Calculated properties

Crystal & Symmetry & System & observed & Functional & Remark & Result \\
\hline
calcite-type InBO$_{3}$ & - & temperature: 300 & - & HSE06 & - & lattice thermal conductivity in its best direction at 300 K by the Boltzmann equation in HSE06 16.06 W/(m K); mean lattice thermal conductivity with one isotope of each element at 300 K by the Boltzmann equation in HSE06 16.16 W/(m K); share of the heat-carrying phonons' scattering that is by four-phonon collisions at 300 K by the Boltzmann equation in HSE06 4.7 %; free path beyond which half of the heat is carried at 300 K by the Boltzmann equation in HSE06 51.4 nm; lattice thermal conductivity along a at 300 K by the Boltzmann equation in HSE06 15.95 W/(m K); lattice thermal conductivity along b at 300 K by the Boltzmann equation in HSE06 15.95 W/(m K) \\
K4OsO6 & R-3c & - & - & r2SCAN & - & magnetic moment 0.00 μB/atom \\
Nowotny–Juza LiZnAs & - & - & - & an optimally tuned hybrid (PBE-based, with a spin-orbit correction) & - & calculated excess of the least direct gap over the band gap, by the optimally tuned hybrid 0.00 eV \\
tetragonal BaO$_{2}$ & I4/mmm & - & - & full matrix elements in PBEsol, on HSE06's bands & - & electron mobility from full matrix elements 27 cm²/(V s) \\
Li$_{2}$LaGa$_{4}$ & R-3m & - & - & r²SCAN+D4 & - & formation energy -0.56 eV/atom \\
Sc$_{2}$N & R-3m & - & - & PBEsol & - & magnetic moment 0.00 μB/atom \\
RbScF$_{4}$(001) surface & Pmmn & - & - & r²SCAN+rVV10 & perhaps lowered by a distortion & surface energy 0.45 J/m2 \\
C15 LaMg$_{2}$(331) surface & - & - & - & r2SCAN & - & work function 3.15 eV \\
BaMnTeO6 & P312 & - & - & Boltzmann equation in r²SCAN & - & share of the lattice thermal conductivity that is tunnelling between modes at 300 K by the Boltzmann equation in r2SCAN 1.82 %; mean width of the phonons, as a share of their frequency, in r2SCAN at 300 K 0.9 % \\
LaScPt$_{2}$Ge$_{2}$ & P-3m1 & - & - & r2SCAN & - & volume 20.0 Å³/atom \\
BaPdS2 & Cmcm & (130) surface & - & r²SCAN+rVV10 & - & surface energy 0.70 J/m2 \\
PdF2-type MgF$_{2}$ & - & - & MgF2 (P42/mnm): volume = 10.87 Å³/atom (diffraction) & r2SCAN & - & volume 10.0 Å³/atom \\
MnSb$_{4}$O$_{12}$ & P1 & - & - & r²SCAN+U & - & formation energy -1.53 eV/atom \\
RbOs2O6 & Fd-3m & - & - & r2SCAN & - & largest atomic moment 0.66 μB; magnetisation 0.00 T; size of the spin polarisation at Fermi level 0.00 %; lead of parallel spins over the best other order -63 meV per magnetic atom \\
Ca$_{5}$CrN$_{5}$ & C2/m & - & - & r²SCAN+rVV10 & - & bulk modulus 61 GPa \\
CaTiSiO5 & C2/c & - & - & PBE0 & - & calculated band gap 5.50 eV \\
β-GaS & P63/mmc & - & - & AMSET without the carriers' screening of phonons (r²SCAN's bands fitted to HSE06's, with spin-orbit coupling) & - & mobility of holes at 600 K by AMSET 24 cm²/(V s); peak power factor with holes at 600 K by AMSET 7.0 μW/(cm K²); Seebeck coefficient with 10¹⁹ holes per cm³ at 600 K by AMSET 363 μV/K; peak figure of merit with holes at 600 K for an assumed lattice 0.34; mobility of holes at 600 K by AMSET along the second-best axis 7 cm²/(V s); rate at which polar phonons scatter holes in the pure crystal at 600 K 124.1 per ps \\
Na$_{2}$Y$_{2}$O(BO$_{3}$)$_{2}$ & P2$_{1}$/c & - & - & r2SCAN & - & density 3.99 g/cm³; energy above competing phases -8 meV/atom; cohesive energy 6.31 eV/atom \\
TiV2N & P4/nmm & - & - & r2SCAN & - & formation energy -0.99 eV/atom \\
MnVO$_{4}$ & Pnma & - & - & r²SCAN+U & - & volume 12.1 Å³/atom \\
D011 NiAl$_{3}$ & - & - & - & r2SCAN & - & product of λ and the phonons' mean square energy in r2SCAN, with any correction for spin-orbit coupling 255 meV²; logarithmic mean energy of the phonons that couple in r2SCAN, with any correction for spin-orbit coupling 23.8 meV \\
CaWO$_{4}$ & I4$_{1}$/a & - & - & HSE06 & - & calculated band gap 5.66 eV \\
Ti3AlC2 & P63/mmc & - & - & PBEsol & - & phonon-limited resistivity at 300 K along the best direction 11.84 μΩ cm; ratio of the highest to the lowest resistivity by direction 5.20; phonon-limited resistivity at 77 K by Ziman's formula 1.00 μΩ cm; rise of the phonon-limited resistivity with temperature at 300 K 0.458 % per K; Drude lifetime of the electrons at 300 K 27.7 fs; plasma energy in PBEsol 3.30 eV \\
Y$_{2}$FeCo$_{2}$ & Cmce & - & - & r2SCAN & - & magnetic moment 0.00 μB/atom \\
LaGa$_{3}$B$_{4}$O$_{12}$ & R32 & temperature: 300 & - & PET-MAD, anharmonic (SCPH), on a structure that the potential relaxed and DFT didn't & - & anharmonicity σ, without zero-point motion, at 300 K by SCPH in a learned potential 0.19 \\
TiMoNi$_{6}$ & Pmm2 & - & - & r2SCAN & - & density 8.96 g/cm³; energy above competing phases 18 meV/atom; cohesive energy 5.02 eV/atom; states at Fermi level 0.76 per eV per atom \\
CaCuSF & P4/nmm & temperature: 300, bands: hse06, carriers: electrons, doping: 19 & - & strained cells' stresses (r²SCAN) & - & longitudinal modulus, as AMSET was given it 136 GPa \\
TaRu$_{2}$ & I4/mmm & - & - & r²SCAN+rVV10 & - & magnetic moment 0.00 μB/atom \\
MgAg$_{2}$ & Cmcm & - & - & r2SCAN & - & phonon-limited resistivity at 300 K along the best direction 3.96 μΩ cm \\
AuSbTe(111) surface & C2/c & - & - & r²SCAN+rVV10 & - & surface energy 0.50 J/m2 \\
Ba$_{2}$AgScO$_{4}$ & P4/mmm & - & - & phonons at Γ and the response to a field (r²SCAN) & - & static permittivity, as AMSET was given it 18.4; polar phonon's effective energy 48 meV \\
LaZnSbO & P4/nmm & temperature: 300 & - & r2SCAN & - & lattice thermal conductivity along c at 300 K by the Boltzmann equation in r2SCAN 1.41 W/(m K) \\